Ba3ZrTi2O9 [Amm2] (-1% biaxial strain in the (001) plane) was studied in HSE06 hybrid DFT, where its calculated lowest direct bandgap equals 3.683 eV. Within DFT (PBEsol), platinum ditelluride [Pa-3] is found to have a bulk modulus of 107 GPa. Within HSE06+D3, C6F4I2 [P21/c] (+2% biaxial strain parallel to (001)) is found to have a lattice parameter along the a axis of 8.309 angstrom, a cell parameter along the b axis of 6.180 angstrom, a c-axis lattice parameter of 9.007 angstrom, a ρ of 2.950 g/cm^3, a nearest-neighbor distance averaged over all atoms of 1.466 angstrom and a shortest bond length from F to its first coordination sphere of 1.336 angstrom. Experiment gives C6F4I2 (P21/c) a = 6.219, b = 11.617, c = 5.788 Å (180 K, X-ray diffraction, on the paper's own axes). BaSrPt2Ga3 [Cm] was studied in HSE06 hybrid DFT, where its calculated band-gap energy equals 0.00 eV. GaInN4Sc2 [Ima2] was studied in WC (remark: doubtful: it includes the strain energy of another functional's geometry), where its ΔE relative to the Amm2 configuration equals -16.31 meV/atom. Within DFT (PBEsol), Al4Fe5In [P4/mmm] is found to have a net spin moment of 0.57 Bohr magnetons per atom. Co4P4SSe3 [R3] was studied in SCAN, where its average volume per atom equals 14.0 Å3/atom. Within evGW0@r2SCAN, CuIO2Sr2 [R-3m] (-1.6% biaxial strain parallel to (0001)) is found to have a calculated band-gap energy of 4.17 eV. Within HSE06+D3, Hf4S3Se5 [Pm] (Pm ordering, 33% unlike pairs) is found to have a ρ of 6.734 g/cm^3, a nearest-neighbor distance averaged over all atoms of 2.585 angstrom, a lattice parameter along the a axis of 6.393 angstrom, a cell parameter along the b axis of 3.691 angstrom, a c-axis lattice parameter of 12.77 angstrom and a lattice parameter β (conventional cell) of 99.56 deg. GdMg2Ni9 [R-3m] was studied in PBEsol+U+SOC, where its density of states within about 0.4 eV of the Fermi energy equals 1.078 states/eV per atom, its largest single-site spin moment (m_max) equals 6.845 μ_B and its largest orbital moment magnitude on any atom equals 0.014 μ_B. Within r2SCAN meta-GGA, AuGaTe2 [R-3m] is found to have a ρ of 8.902 g/cm^3, a nearest-neighbor distance averaged over all atoms of 2.897 angstrom, a lattice parameter along the a axis of 4.108 angstrom, a c-axis lattice parameter of 19.98 angstrom and a ⟨d⟩ from the Ga site to its 6 NNs of 2.896 angstrom. Within HSE06+D3(BJ), vanadium(IV) selenide [P-3m1] (antiferromagnetic order between adjacent (10-11) planes) is found to have a largest single-site spin moment (m_max) of 0.002 μ_B. FeMnNi9Pt [P4mm] was studied in DFT-LDA, where its density of states within about 0.4 eV of the Fermi energy equals 1.242 states/eV per atom, its DOS spin polarization near E_F equals -25.76 % and its largest single-site spin moment (m_max) equals 2.952 μ_B. scandium orthoaluminate [P21/m] was studied in MACE-MPA-0 (machine-learned potential) (remark: without LO-TO splitting), where its highest Γ-point phonon frequency equals 743 cm^-1. Within PET-MAD-S 1.6 (machine-learned potential), Al3Ga2P8Sc3 [Cmm2] (-1.6% biaxial strain parallel to (001)) is found to have an average volume per atom of 22.2 Å3/atom. In4La2RhSi2 [I4/mmm] was studied in DFT (PBEsol), where its ΔH_f equals -0.52 eV atom⁻¹.